First-principles data

Within DFT-LDA, famatinite Cu3SbS4 (I-42m) is found to have an average volume per atom of 18.8 Å³/atom. Experiment gives it a volume of 19.49 Å³/atom (diffraction). ZnMgSi2P4 (No. 82) was studied in WC, where its average volume per atom equals 19.8 Å³/atom. the Rh-Co compound Rh7Co (No. 225) was studied in HISS (remark: not the ground state), where its average volume per atom equals 13.4 Å³/atom. Within r2SCAN+D3(BJ), PtS2Cl2 (C2/m) (+1.6% uniaxial strain along [010]) is found to have an average volume per atom of 20.9 Å³/atom. Within rev-vdW-DF2, gamma′-GaSe (R-3m) is found to have an average volume per atom of 25.0 Å³/atom. In experiments on GaSe (P63/mmc), the volume is 24.13 Å³/atom (diffraction). Within DFT (PBEsol), Sr2PtAgN (P4/mmm) is found to have an average volume per atom of 21.9 Å³/atom. Within DFT (r2SCAN), hexagonal-diamond Ge (P63/mmc) is found to have an average volume per atom of 22.8 Å³/atom. In the lab, Ge (Fd-3m) shows a volume of 22.64 Å³/atom (298 K, diffraction). Within r2SCAN+SOC, the Nb-Zn-Cu compound NbZnCu4 (No. 216) is found to have an average volume per atom of 13.0 Å³/atom. α-ZnP2 (No. 96) was studied in DFT (PBEsol), where its average volume per atom equals 19.3 Å³/atom. In experiments on it, the volume is 19.82 Å³/atom (diffraction). Within MACE-MPA-0 (machine-learned potential), Ge3SnTe4 (R-3m) is found to have an average volume per atom of 28.4 Å³/atom. ZrNbCN (P21/m) was studied in hybrid DFT (HSE06), where its average volume per atom equals 11.6 Å³/atom. Within DFT (r2SCAN), magnesium zinc oxide (MgZnO2) (No. 156) (ε_biax = +1% in the (0001) plane) is found to have an average volume per atom of 11.9 Å³/atom. barium magnesium oxide (BaMgO2) (No. 152) was studied in DFT (PBEsol), where its average volume per atom equals 16.7 Å³/atom. the Sc-Zn-Al compound Sc3ZnAl2 (No. 123) was studied in DFT (PBEsol), where its average volume per atom equals 18.5 Å³/atom. GaAlIn2As4 (P2/m) was studied in DFT (PBEsol), where its average volume per atom equals 20.9 Å³/atom. Within r2SCAN-L, IrPt2 (Immm) is found to have an average volume per atom of 15.3 Å³/atom.